First-principles data

[GGA-PBEsol] HfO2 (P42/nmc), at 8 GPa: lattice constant a = 3.537 Å, lattice constant c = 5.058 Å, density = 11.05 g/cm³; vs lab value: HfO2 (phase not stated) at ambient pressure: density = 10.108 g/cm³ (X-ray diffraction)
[GGA-PBE] PbB2GeO6 (R-3, no. 148), -1.5% equibiaxial strain in (0001), other strain components zero: calculated band gap = 3.7 eV
[GGA-PBEsol] ordered Ga0.2Al0.8P (R3m, no. 160): lattice constant a = 3.864 Å, lattice constant c = 47.32 Å, density = 2.707 g/cm³, mean distance to the nearest neighbour = 2.365 Å
[PBE+D3(BJ)] HfSnS2Se2 (P3m1, no. 156), -2.4% biaxial strain parallel to (0001): energy relative to the unstrained cell = 13.54 meV/atom, mean in-plane stress, positive in tension = -3.898 GPa
[MACE-MPA-0 (machine-learned potential)] Be2Ge (Fm-3m, no. 225), +0.75% biaxial strain parallel to (110): lowest optical phonon at the zone centre (negative if imaginary) = 275.9 cm⁻¹
[MACE-MPA-0 (machine-learned potential)] Cu2MnPtS4 (I-42m, no. 121): volume = 19 Å³ per atom
[GGA-PBE] zinc tin phosphide (ZnSnP2) (I-42d, no. 122), lattice parameters set to ZnSnAs2 values (remark: doubtful: the gap is so narrow that the bands may be crossed or inverted): calculated smallest direct gap = 0.097 eV; vs lab value: unstrained ZnSnP2 (I-42d): band gap = 1.45 eV (298 K)
[GGA-PBE] ordered WSe1.5Te0.5, ultrathin sheet, biaxial in-plane strain ε = +3.2%: mean distance to the nearest neighbour = 2.597 Å, height between the outermost atoms = 3.487 Å, shortest distance from W to its first shell of neighbours = 2.560 Å, longest distance from W to its first shell of neighbours = 2.747 Å
[LDA] MgCo2 (P6_3/mmc, no. 194), ferromagnetic configuration: lattice constant a = 4.673 Å, lattice constant c = 7.672 Å, density = 6.508 g/cm³, mean distance to the nearest neighbour = 2.447 Å; vs lab value: MgCo2 (P63/mmc): a = 4.855, c = 7.941 Å (powder X-ray diffraction)
[GGA-PBE] MoAl2 (I4_1/amd, no. 141), -1% biaxial strain parallel to (001): lattice constant a = 3.860 Å, lattice constant c = 24.39 Å, density = 5.479 g/cm³, mean distance to the nearest neighbour = 2.641 Å, shortest distance from Mo to its first shell of neighbours = 2.637 Å, longest distance from Mo to its first shell of neighbours = 3.132 Å
[GGA-PBE] V8CN (P4/mmm, no. 123), P = 9 GPa: density of states within about 0.2 eV of the Fermi level = 1.242 states/eV per atom
[GGA-PBEsol] PbTiCSn (P3m1, no. 156): density of states within about 0.2 eV of the Fermi level = 0.608 states/eV per atom